First-principles data

## In₃GaAl₂N₆ [P3m1, #156]
r2SCAN meta-GGA results
m_e*: 0.14 m0

## Nb₂FePtSn₂ [I4̄2d, #122]
DFT (PBEsol) results
Debye characteristic temperature from elastic data: 333.4 K

## ω-Ta [P6/mmm]
EAM (force field) results
volume: 17 Å³/atom
observed: Ta (P-421m): volume = 18.44 Å³/atom (295 K, diffraction)

## Mn2FeSi [F-43m]
rMGGAC results
remark: not the ground state; doubtful
net spin moment: 0.4 μB/atom

## Ti2SSeTe2 [Pm]
PBEsol+DMFT results
largest long-lived d-shell local moment in the paramagnetic state: 0.106 Bohr magnetons
largest instantaneous d-electron local moment: 1.515 Bohr magnetons
ratio of the quasiparticle effective mass to the band mass: 1.148

## InVO4 [Cmcm], +0.8% uniaxial strain along [100]
r2SCAN+SOC results
calculated band gap E_g: 3.6 eV

## ZnGa₂SiAs₂P₂ [Fmm2, #42]
r2SCAN+D4 results
mixing enthalpy with respect to I4̄2m ZnGa₂SiAs₄ and I4̄2m ZnGa₂SiP₄: 7.999 meV atom⁻¹

## VTa₃Nb₂C₆ [P3m1, #156]
MACE-MPA-0 (machine-learned potential) results
volume: 11 Å³/atom

## TiSnSe₄ [C2/m, #12], +2.4% biaxial strain in (100), no Poisson relaxation
HSE06+D3(BJ) results
calculated band gap E_g: 0.0 eV

## Ba₃ZrSnPbO₉ [P3m1, #156]
r2SCAN+rVV10 results
enthalpy of formation: -2.8 eV per atom

## MgHg₅Se₄Te₂ [P3m1, #156], +2% biaxial strain in (0001), no Poisson relaxation
r2SCAN meta-GGA results
min. optical phonon freq. at Γ (imag. as negative): 15.63 cm⁻¹

## RbCO₃ [R3̄c, #167], -3.6% biaxial strain in (112̄0), no Poisson relaxation
r2SCAN meta-GGA results
min. optical phonon freq. at Γ (imag. as negative): -46.87 cm⁻¹

## CrB₄ (chromium tetraboride) [Immm, #71], +1.6% strain along [100], no Poisson relaxation
r2SCAN meta-GGA results
remark: without LO-TO splitting
ω_max(Γ): 945 cm⁻¹

## MgCdTe2 [P-4m2], +1.2% biaxial strain in the (001) plane
AM05 results
volume: 35 Å³/atom

## FeIn₃ [P4₂/mnm, #136]
r2SCAN meta-GGA results
remark: doubtful: a missing or small moment may come from starting with too little spin, or none
enthalpy of formation: 0.1 eV per atom

## BaMgSb [I4/mmm, #139]
PET-OMat-S (machine-learned potential) results
remark: without LO-TO splitting
ω_max(Γ): 200 cm⁻¹

## VCu₃ [Fm3̄m, #225]
HSE06 hybrid DFT results
volume: 12 Å³/atom

## CaCdGa₃ [I4̄m2, #119]
BEEF-vdW results
remark: without LO-TO splitting
ω_max(Γ): 228 cm⁻¹

## Ti5Nb [P-62m]
optB88-vdW results
DOS near E_F (about ±0.2 eV): 1.588 states/eV per atom

## La₂Zr₂BiPb [Imma, #74]
r2SCAN+SOC results
DOS near E_F (about ±0.4 eV): 1.004 states/eV per atom

## chalcopyrite cadmium silicon arsenide
r2SCAN meta-GGA results
density ρ: 5.029 g/cm^3
nearest-neighbor distance averaged over all atoms: 2.437 Å
cell length a: 5.920 Å
length of lattice vector c: 10.94 Å
mean interatomic distance between cadmium and its 4 nearest neighbouring atoms: 2.650 Å
observed: density = 5.12 g/cm³ (chalcopyrite, X-ray density, X-ray diffraction), a = 5.884, c = 10.882 Å (chalcopyrite, 298 K)

## Rb2YSbTe4 [P2/m]
r2SCAN meta-GGA results
min. optical phonon freq. at Γ (imag. as negative): 40.08 cm⁻¹
relative permittivity ε_r (electronic contribution, averaged over directions): 8.046
long-wavelength index of refraction (isotropic average): 2.837

## SrNi₂Zn₂ [Fmmm, #69]
MACE-MPA-0 (machine-learned potential) results
highest Γ-point phonon frequency of the simulation cell: 196.8 cm⁻¹

## GaAl₂Sb₃ [C222₁, #20]
HSE06 hybrid DFT results
calculated band gap E_g: 1.5 eV

## PtAuIn [Imma, #74]
HSE06 hybrid DFT results
calculated band gap E_g: 0.0 eV

## Sc₂In₂AlN₅ [R3m, #160]
r2SCAN+D3(BJ) results
m_e*: 0.64 m0

## CaPbHfZrO6 [Cm]
MS-B86bl results
remark: doubtful
m_e*: 0.53 m0

## Sb₃Al₂AsN₂P₂ [Cm, #8]
DFT (PBEsol) results
DOS near E_F (about ±0.2 eV): 0.108 states/eV per atom

## RuRhGa₂ [Fm3̄m, #225]
LAK results
volume: 14 Å³/atom

## MgZnGa [F-43m]
PET-OMAD-S (machine-learned potential) results
remark: without LO-TO splitting
ω_max(Γ): 236 cm⁻¹

## MgZn₄S₅ [I4̄, #82]
HSE06 hybrid DFT results
calculated smallest valence-to-conduction band gap at the same k-point: 3.589 eV

## wurtzite beryllium sulfide [P6₃mc, #186], +1.5% biaxial strain in (112̄0), no Poisson relaxation
DFT-LDA results
calculated smallest valence-to-conduction band gap at the same k-point: 4.955 eV